Task: estimate the DD-RSH-CAM result for CaAlGa3O7 in P1 (+2% uniaxial strain along [010], other dimensions held).
Answer: calculated VBM–CBM gap 6.84 eV

Task: estimate the B3PW91 result for In3AlSb3As in #8 (uniaxially strained by -1% along [100]).
Answer: calculated VBM–CBM gap 0.91 eV

Task: estimate the HSE06 hybrid DFT result for LuSbO4 in Cmmm (on the lattice of ScSbO4).
Answer: calculated VBM–CBM gap 3.74 eV

Task: estimate the DFT-LDA result for ScTaN2 in #194.
Answer: calculated VBM–CBM gap 0.00 eV

Task: estimate the optB88-vdW result for In4NAs3 in #160 (-2.4% equibiaxial strain in (0001), other strain components zero).
Answer: calculated VBM–CBM gap 0.00 eV

Q: What does HSE06+D3 give for LuHAt2 in #194 (pressurized to 1 GPa)?
A: The calculated VBM–CBM gap is 3.19 eV.

Q: What does SCAN0 give for CdAs2O6 (cadmium metaarsenate) in #162 (in the unit cell of MgAs2O6)?
A: The calculated VBM–CBM gap is 5.72 eV.

Task: estimate the r2SCAN meta-GGA result for TaHfW3 in #107 (in the unit cell of TaNbW3).
Answer: calculated VBM–CBM gap 0.00 eV

Task: estimate the HSE06 hybrid DFT result for Ti4Mn in I4/m.
Answer: calculated VBM–CBM gap 0.00 eV

Q: What does r2SCAN meta-GGA give for Pr2Sn2O5S2 in I4/mmm (on the lattice of Pr2Ti2O5S2) (remark: doubtful: the gap is so narrow that the bands may be crossed or inverted)?
A: The calculated VBM–CBM gap is 0.11 eV.

Task: estimate the TM result for Ba2Ta2O7 in #74 (in the unit cell of Ba2Bi2O7).
Answer: calculated VBM–CBM gap 2.92 eV

Q: What does HSE06 hybrid DFT give for CdHg3S3Te in #31?
A: The calculated VBM–CBM gap is 0.66 eV.

Task: estimate the GW (G₀W₀@r2SCAN) result for MgCdIn4O8 in #216.
Answer: calculated VBM–CBM gap 2.94 eV

Task: estimate the optB86b-vdW result for Hf2TiMnAl3 in #183.
Answer: calculated VBM–CBM gap 0.00 eV

Q: What does HISS give for HfPS in #129?
A: The calculated VBM–CBM gap is 0.00 eV.

Task: estimate the B3LYP result for GaAlPSb in Pmm2.
Answer: calculated VBM–CBM gap 1.30 eV

Q: What does B3PW91 give for Li2BaO2 in #164?
A: The calculated VBM–CBM gap is 4.97 eV.

Q: What does AM05 give for Cd2SrBr6 in #189?
A: The calculated VBM–CBM gap is 0.98 eV.

Task: estimate the HISS result for Sr2Cu3Ge in #166 (in the unit cell of Sr2Pd3Ge).
Answer: calculated VBM–CBM gap 0.00 eV

Q: What does HISS give for Sr2Ge3Al in #187?
A: The calculated VBM–CBM gap is 0.00 eV.

Task: estimate the HSE06 hybrid DFT result for NiAuIn in #74.
Answer: calculated VBM–CBM gap 0.00 eV

Task: estimate the DFT-LDA result for BaZn2 in #191.
Answer: calculated VBM–CBM gap 0.00 eV

Q: What does AM05 give for Al5C3N in P63mc?
A: The calculated VBM–CBM gap is 0.68 eV.
As measured, Al5C3N (alloy, P63/mmc) has a band gap of 2.2 eV.

Task: estimate the DSH result for CaO2 (calcium peroxide) in #33 (-2% equibiaxial strain in (001)).
Answer: calculated VBM–CBM gap 8.25 eV